[DFT-r2SCAN] ferric phosphate (space group P-1), Vac_O^0 center (site 3 of 4), 36-site supercell, all Δμ = 0 relative to the elemental phases: E_form = 4.5 eV
[rMS-RPBEl] LiZrRhPb (space group F-43m), (110) surface plane, film thickness 9.2 Å: conduction band minimum below the vacuum level = 2.9 eV
[DFT-HSE06] TiTa2Mo6 (space group P-31m), (10-10) surface plane, film thickness 13.3 Å: computed energy band gap = 0.0 eV
[PET-OMAD-S (machine-learned potential)] TiHfCN (space group P4/mmm), (110) surface plane, film thickness 8.8 Å: E_surf = 1.7 J m⁻²
[DFT-HSE06] hexalithium uranate (space group R-3m), (10-11) surface plane, film thickness 5.2 Å: E_vac − E_VBM = 5.7 eV
[BEEF-vdW] IrCo4Al5 (space group P4/mmm) (remark: doubtful: it includes the strain energy of another functional's geometry): ΔHf = -0.7 eV per atom
[DFT-HSE06] Mg3BN3 (space group P63/mmc), Ru substituting for Mg (4-fold site), 1 in 18: computed energy separation between the highest filled and lowest empty states = 1.795 eV, net spin magnetization integrated over the cell = 4 μB, maximum atom-resolved spin moment = 2.866 μB
[DFT-PBEsol] LaPt4Zn6 (space group P-6m2), Mg_Zn center (11-fold site), substitution level 1/18: N(E) within ~0.4 eV of EF = 0.363 states/eV per atom
[DFT-PBEsol] ordered Ga0.5Al0.5P (space group C2), In_Ga center (site 3 of 3), substitution level 1/9: substitution energy E_sub = 0.5 eV
[MACE-MPA-0 (machine-learned potential)] Ba3Mg2Cu2Sb4 (space group P-3m1), Vac_Cu^0 center, 44-site supercell, all Δμ = 0 relative to the elemental phases: E_form = 0.2 eV
[HSE06+D3] LaHCl2 (space group R3m), sheet, 1 layer: cleavage energy = 0.2 J m⁻²
[AM05] calcium tungstate (space group I41/a), Mn_W center, with 25% manganese: net spin magnetization integrated over the cell = 1 μB, maximum atom-resolved spin moment = 0.767 μB
[DFT-HSE06] rock-salt neptunium monosulfide: N(E) within ~0.4 eV of EF = 0.896 states/eV per atom, spin polarization around the Fermi energy = 47.97 %, maximum atom-resolved spin moment = 3.304 μB [measured: ordered moment = 0.7 μB (for Np)]
[rVV10] Ta6VC7 (space group R-3m): N(E) within ~0.4 eV of EF = 0.360 states/eV per atom
[DFT-r2SCAN] Nb2CrPt9 (space group P4/mmm), Cr_Pt^0 center (site 2 of 4), 24-site supercell, all Δμ = 0 relative to the elemental phases: E_form = 0.8 eV
[r2SCAN+D3(BJ)] zirconium diselenide (space group P-6m2), 2D form, 1 monolayer: ΔHf = -1.3 eV per atom